Computed values

Al9Cu2Ba3 in Immm was studied in DFT (r2SCAN), where its bare plasma frequency ωpl equals 2.79 eV, its root-mean-square Fermi velocity equals 5.05 ×10⁵ m/s, its ρλ equals 34.4 ×10⁻¹⁶ Ω m², its lowest plasma frequency ωp equals 2.31 eV, its largest principal plasma frequency equals 3.22 eV and its figure of merit ρλ along the optimal transport axis equals 27.6 ×10⁻¹⁶ Ω m². Within DFT (r2SCAN), AuZr4C3 in P63/mmc is found to have a bare plasma frequency ωpl of 3.27 eV, a root-mean-square Fermi velocity of 3.84 ×10⁵ m/s, a ρλ of 20.3 ×10⁻¹⁶ Ω m², a lowest plasma frequency ωp of 2.62 eV, a largest principal plasma frequency of 3.55 eV and a figure of merit ρλ along the optimal transport axis of 17.8 ×10⁻¹⁶ Ω m². Sn12LaCa3 in P4/mmm was studied in DFT (r2SCAN), where its bare plasma frequency ωpl equals 4.93 eV, its root-mean-square Fermi velocity equals 7.98 ×10⁵ m/s, its ρλ equals 17.4 ×10⁻¹⁶ Ω m², its lowest plasma frequency ωp equals 4.87 eV, its largest principal plasma frequency equals 5.07 eV and its figure of merit ρλ along the optimal transport axis equals 16.7 ×10⁻¹⁶ Ω m². AlTi6C4 in Cmcm was studied in DFT (r2SCAN), where its bare plasma frequency ωpl equals 3.13 eV, its root-mean-square Fermi velocity equals 3.31 ×10⁵ m/s, its ρλ equals 17.7 ×10⁻¹⁶ Ω m², its lowest plasma frequency ωp equals 2.56 eV, its largest principal plasma frequency equals 3.91 eV and its figure of merit ρλ along the optimal transport axis equals 12.1 ×10⁻¹⁶ Ω m². Within DFT (r2SCAN), Ga2Pd3Mg3 in Cmcm is found to have a bare plasma frequency ωpl of 5.38 eV, a root-mean-square Fermi velocity of 7.80 ×10⁵ m/s, a ρλ of 14.1 ×10⁻¹⁶ Ω m², a lowest plasma frequency ωp of 4.40 eV, a largest principal plasma frequency of 6.35 eV and a figure of merit ρλ along the optimal transport axis of 10.3 ×10⁻¹⁶ Ω m². Within DFT (r2SCAN), IrGaO4 in P21/c is found to have a bare plasma frequency ωpl of 0.76 eV, a root-mean-square Fermi velocity of 1.79 ×10⁵ m/s, a ρλ of 172 ×10⁻¹⁶ Ω m², a lowest plasma frequency ωp of 0.38 eV, a largest principal plasma frequency of 1.02 eV and a figure of merit ρλ along the optimal transport axis of 111 ×10⁻¹⁶ Ω m². BaSrInGa in Amm2 was studied in DFT (r2SCAN), where its bare plasma frequency ωpl equals 2.83 eV, its root-mean-square Fermi velocity equals 3.98 ×10⁵ m/s, its ρλ equals 26.5 ×10⁻¹⁶ Ω m², its lowest plasma frequency ωp equals 1.05 eV, its largest principal plasma frequency equals 4.23 eV and its figure of merit ρλ along the optimal transport axis equals 12.9 ×10⁻¹⁶ Ω m². Within DFT (r2SCAN), NbPd6Bi in P4/mmm is found to have a bare plasma frequency ωpl of 3.73 eV, a root-mean-square Fermi velocity of 3.80 ×10⁵ m/s, a ρλ of 14.9 ×10⁻¹⁶ Ω m², a lowest plasma frequency ωp of 3.69 eV, a largest principal plasma frequency of 3.75 eV and a figure of merit ρλ along the optimal transport axis of 14.7 ×10⁻¹⁶ Ω m². Within DFT (r2SCAN), Al2Rh2NiCoTi2 in P-4m2 is found to have a bare plasma frequency ωpl of 3.51 eV, a root-mean-square Fermi velocity of 3.43 ×10⁵ m/s, a ρλ of 14.1 ×10⁻¹⁶ Ω m², a lowest plasma frequency ωp of 3.50 eV, a largest principal plasma frequency of 3.54 eV and a figure of merit ρλ along the optimal transport axis of 14.0 ×10⁻¹⁶ Ω m². Within r2SCAN+rVV10, UMnTe3 in Cmcm is found to have a bare plasma frequency ωpl of 1.31 eV, a root-mean-square Fermi velocity of 1.96 ×10⁵ m/s, a ρλ of 64.0 ×10⁻¹⁶ Ω m², a lowest plasma frequency ωp of 0.79 eV, a largest principal plasma frequency of 1.72 eV and a figure of merit ρλ along the optimal transport axis of 38.8 ×10⁻¹⁶ Ω m². Sn4Pt2Ca3 in C2/m was studied in DFT (r2SCAN), where its bare plasma frequency ωpl equals 3.07 eV, its root-mean-square Fermi velocity equals 4.86 ×10⁵ m/s, its ρλ equals 27.2 ×10⁻¹⁶ Ω m², its lowest plasma frequency ωp equals 2.75 eV, its largest principal plasma frequency equals 3.58 eV and its figure of merit ρλ along the optimal transport axis equals 21.3 ×10⁻¹⁶ Ω m². Within DFT (r2SCAN), SrFe2As2 in I4/mmm is found to have a bare plasma frequency ωpl of 0.98 eV, a root-mean-square Fermi velocity of 2.93 ×10⁵ m/s, a ρλ of 160 ×10⁻¹⁶ Ω m², a lowest plasma frequency ωp of 0.96 eV, a largest principal plasma frequency of 1.01 eV and a figure of merit ρλ along the optimal transport axis of 149 ×10⁻¹⁶ Ω m². Measurements on SrFe2As2 (I4/mmm) find a plasma energy of 1.72 eV (in the basal plane, optical reflectivity). Within r2SCAN+U, PdNi3Ag3O8 in C2/m is found to have a bare plasma frequency ωpl of 1.45 eV, a root-mean-square Fermi velocity of 2.56 ×10⁵ m/s, a ρλ of 65.4 ×10⁻¹⁶ Ω m², a lowest plasma frequency ωp of 1.18 eV, a largest principal plasma frequency of 1.63 eV and a figure of merit ρλ along the optimal transport axis of 50.7 ×10⁻¹⁶ Ω m². Within DFT (r2SCAN), TlZr2C in P63/mmc is found to have a bare plasma frequency ωpl of 3.89 eV, a root-mean-square Fermi velocity of 6.17 ×10⁵ m/s, a ρλ of 21.3 ×10⁻¹⁶ Ω m², a lowest plasma frequency ωp of 1.78 eV, a largest principal plasma frequency of 4.59 eV and a figure of merit ρλ along the optimal transport axis of 15.8 ×10⁻¹⁶ Ω m². Within DFT (r2SCAN), AuAg3Sc in Cm is found to have a bare plasma frequency ωpl of 4.32 eV, a root-mean-square Fermi velocity of 6.14 ×10⁵ m/s, a ρλ of 17.2 ×10⁻¹⁶ Ω m², a lowest plasma frequency ωp of 4.29 eV, a largest principal plasma frequency of 4.35 eV and a figure of merit ρλ along the optimal transport axis of 16.2 ×10⁻¹⁶ Ω m². Ir2Zr5 in C2/c was studied in DFT (r2SCAN), where its bare plasma frequency ωpl equals 1.87 eV, its root-mean-square Fermi velocity equals 2.03 ×10⁵ m/s, its ρλ equals 31.8 ×10⁻¹⁶ Ω m², its lowest plasma frequency ωp equals 1.32 eV, its largest principal plasma frequency equals 2.28 eV and its figure of merit ρλ along the optimal transport axis equals 23.1 ×10⁻¹⁶ Ω m². CuNb in Cmcm was studied in DFT (r2SCAN), where its bare plasma frequency ωpl equals 5.54 eV, its root-mean-square Fermi velocity equals 5.28 ×10⁵ m/s, its ρλ equals 9.10 ×10⁻¹⁶ Ω m², its lowest plasma frequency ωp equals 3.58 eV, its largest principal plasma frequency equals 7.01 eV and its figure of merit ρλ along the optimal transport axis equals 6.46 ×10⁻¹⁶ Ω m². BaAu2SiTe4 in I-42m was studied in r2SCAN+rVV10, where its bare plasma frequency ωpl equals 1.51 eV, its root-mean-square Fermi velocity equals 7.06 ×10⁵ m/s, its ρλ equals 158 ×10⁻¹⁶ Ω m², its lowest plasma frequency ωp equals 0.93 eV, its largest principal plasma frequency equals 1.73 eV and its figure of merit ρλ along the optimal transport axis equals 128 ×10⁻¹⁶ Ω m². In11Y3 in Immm was studied in DFT (r2SCAN), where its bare plasma frequency ωpl equals 4.16 eV, its root-mean-square Fermi velocity equals 6.23 ×10⁵ m/s, its ρλ equals 19.3 ×10⁻¹⁶ Ω m², its lowest plasma frequency ωp equals 3.86 eV, its largest principal plasma frequency equals 4.58 eV and its figure of merit ρλ along the optimal transport axis equals 16.6 ×10⁻¹⁶ Ω m². Within DFT (r2SCAN), BaIrAl2 in Cmcm is found to have a bare plasma frequency ωpl of 3.55 eV, a root-mean-square Fermi velocity of 5.49 ×10⁵ m/s, a ρλ of 23.3 ×10⁻¹⁶ Ω m², a lowest plasma frequency ωp of 1.96 eV, a largest principal plasma frequency of 4.13 eV and a figure of merit ρλ along the optimal transport axis of 17.5 ×10⁻¹⁶ Ω m². Sn2ZnIr2RhY3 in Amm2 was studied in DFT (r2SCAN), where its bare plasma frequency ωpl equals 3.06 eV, its root-mean-square Fermi velocity equals 3.59 ×10⁵ m/s, its ρλ equals 20.9 ×10⁻¹⁶ Ω m², its lowest plasma frequency ωp equals 1.72 eV, its largest principal plasma frequency equals 4.29 eV and its figure of merit ρλ along the optimal transport axis equals 11.6 ×10⁻¹⁶ Ω m². La2Mo2C3 in P21/c was studied in DFT (r2SCAN), where its bare plasma frequency ωpl equals 2.00 eV, its root-mean-square Fermi velocity equals 2.46 ×10⁵ m/s, its ρλ equals 32.2 ×10⁻¹⁶ Ω m², its lowest plasma frequency ωp equals 1.70 eV, its largest principal plasma frequency equals 2.44 eV and its figure of merit ρλ along the optimal transport axis equals 23.0 ×10⁻¹⁶ Ω m². Within DFT (r2SCAN), PdY2 in I4/mmm is found to have a bare plasma frequency ωpl of 4.22 eV, a root-mean-square Fermi velocity of 5.17 ×10⁵ m/s, a ρλ of 14.8 ×10⁻¹⁶ Ω m², a lowest plasma frequency ωp of 4.04 eV, a largest principal plasma frequency of 4.31 eV and a figure of merit ρλ along the optimal transport axis of 13.9 ×10⁻¹⁶ Ω m². Fe4WNb in F-43m was studied in DFT (r2SCAN), where its bare plasma frequency ωpl equals 3.49 eV, its root-mean-square Fermi velocity equals 3.18 ×10⁵ m/s, its ρλ equals 13.5 ×10⁻¹⁶ Ω m² and its current spin polarisation P equals -22 %.